First-principles data

| formula | symmetry | case | method | remark | result | expt. |
|---|---|---|---|---|---|---|
| CoNi4Pd5 | P-6m2 | on the lattice of CoNi4Cu5 | DFT-PBE | - | net magnetic moment 0.6 μB per atom | - |
| MoCrO₆ | Amm2 | ε_biax = -0.75% in the (001) plane | DFT-HSE06 | - | calculated band gap 2.9 eV | - |
| ZrTiSi4 | F222 | +0.8% biaxial strain in the (010) plane | DFT-PBEsol | - | volume 15 Å³ per atom | - |
| Ga₂Se₃ | R3̄m | - | PBE+D3(BJ) | without LO-TO splitting | highest zone-center phonon frequency 237 cm⁻¹ | - |
| Zn₂Ga₂S₅ | P3̄m1 | - | PBE+D3 | doubtful: it includes the strain energy of another functional's geometry | formation energy -0.6 eV per atom | - |
| Ga₂Al₂SbPAs₂ | Aem2 | ε_biax = -3% in the (010) plane | DFT (LDA) | - | calculated smallest direct gap 0.360 eV | - |
| Pb₂BiVO₆ | P4/mmm | 2 GPa | DFT-PBEsol | not the ground state | largest spin moment on one atom 0.944 μB | - |
| SnSi6C7 | R3m | +2% biaxial strain in the (0001) plane | DFT-r2SCAN | - | mean electron effective mass 0.39 electron masses | - |
| HgBr | I4/mmm | uniaxial [100] strain of +0.8% | optB88-vdW | doubtful | hole mass (harmonic mean over directions) 0.679 m_e | - |
| tetragonal perovskite BaTiO₃ | - | ε_biax = +1% in the (110) plane | rigid-ion Morse (force field) | doubtful | volume 13 Å³ per atom | unstrained BaTiO3 (P4mm): volume = 12.85 Å³/atom (diffraction) |
| L10 MnGa | - | ε_biax = +1.5% in the (001) plane | DFT-PBEsol | - | strain normal to the (001) plane -1.984 % | - |
| cubic perovskite BaSnO₃ | - | initially R3m | TPSS | doubtful: it includes the strain energy of another functional's geometry | energy relative to the Pm-3m structure -0.22 meV/atom | - |